Simulation summary

Sc₄BiAs₂Te (No. 65); r2SCAN; crystallographic density Dx: 5.904 g/cc; mean nearest-neighbour distance: 2.858 Å; unit cell dimension a: 8.093 Å; unit-cell edge length b: 11.44 Å; cell parameter along the c axis: 4.047 Å; average bond length from Bi to its 6 closest atoms: 2.856 Å
NaScPb2O6 (R3), +1% biaxial strain in the (10-10) plane, other dimensions held; PBEsol (remark: without LO-TO splitting); highest Γ-point phonon frequency: 550 1/cm
CdSiN₂ (No. 166), on the lattice of CdCN2; rSCAN; N(E) within ~0.2 eV of EF: 0.144 states/eV per atom
epsilon-Fe; r2SCAN (remark: doubtful: two programs disagree under PBEsol); Voigt–Reuss–Hill shear modulus: 198.0 GPa; VRH-averaged elastic modulus E: 492.6 GPa; second-order elastic constant C11: 588.1 GPa; second-order elastic constant C33: 659.4 GPa; ν_VRH: 0.244; polycrystalline longitudinal sound velocity: 7.889 km s⁻¹ [experiment: Fe (Im-3m): shear modulus = 81.6 GPa (293 K), Young's modulus = 210 GPa (99% Fe), longitudinal speed of sound = 5950 m/s (polycrystal, electrolytic); Fe (bcc, Im-3m): Poisson's ratio = 0.291]
PbZnSeTe (No. 160), on the lattice of HgZnSeTe; PBEsol (remark: without LO-TO splitting); highest Γ-point phonon frequency: 249 1/cm
Ba₃InO (No. 221); LDA; ΔHf: -1.39 eV per atom
Hg3Zn4Se7 (R3); r2SCAN; ΔHf: -0.58 eV per atom
Sr₅MgSe₆ (No. 12); PET-MAD-S 1.6 (machine-learned potential); Debye temperature from elastic constants: 281.7 K
HfNi₃ (No. 221); SCAN; V/N: 12.3 Å^3/atom
LuAu₄In (No. 65); optB86b-vdW; calculated band gap Eg: 0.00 eV
chalcopyrite CdSiAs₂ (No. 122), +4.5% shear strain between [110] and [001]; MACE-MPA-0 (machine-learned potential); lowest q = 0 optical phonon frequency ν_opt (minus sign if imaginary): 44.72 1/cm
GaAl4P5 (I-4m2); SCAN (remark: doubtful); electron effective mass m*: 0.33 m0
Hf₃V₂In (No. 65); PBEsol+DMFT; largest long-lived d-shell local moment in the paramagnetic state: 1.891 Bohr magnetons; instantaneous d-shell moment (maximum over sites): 2.510 Bohr magnetons
zinc-blende SiC, +4.5% biaxial strain in the (111) plane; PET-OMat-S (machine-learned potential); strain energy per atom: 65.89 meV/atom; mean biaxial stress (tension positive): 20.43 GPa
Ca₃Cu₂O₅ (No. 71); AM05; calculated band gap Eg: 0.00 eV
CrB-type TaB, -0.75% uniaxial strain along [001]; optB88-vdW; V/N: 11.3 Å^3/atom [experiment: unstrained TaB (Cmcm): volume = 11.21 Å³/atom (diffraction)]
Sc₄Te₇Se (No. 8); PBEsol; polycrystalline longitudinal sound velocity: 4.082 km s⁻¹; S-wave velocity of the polycrystalline material: 2.328 km s⁻¹; Debye temperature from elastic constants: 262.9 K
LiNbF6 (Fm-3m); r2SCAN (remark: doubtful); hole eff. mass (directional harmonic avg.): 3.616 m0
Mg₃BeSe₄ (No. 215); PBEsol; calculated band gap Eg: 2.60 eV
MoAlGe (P3212); r2SCAN; ΔHf: -0.27 eV per atom
NbRu₇ (No. 42); PBEsol; Debye temperature from elastic constants: 535.3 K
ZnSiO₃ (No. 2); HISS; K0: 84 GPa [experiment: ZnSiO3 (ilmenite): bulk modulus = 216 GPa (K' assumed 4, static compression XRD)]
Lu2TaNbSe8 (C2); r2SCAN; highest zone-center phonon frequency of the computed cell: 278.7 1/cm; energy relative to the composition-weighted average of LuNbSe₄ and LuTaSe₄ in their C2/c forms: -0.133 meV/atom
In₄AlAs₅ (No. 44); r2SCAN (remark: without LO-TO splitting); highest Γ-point phonon frequency: 341 1/cm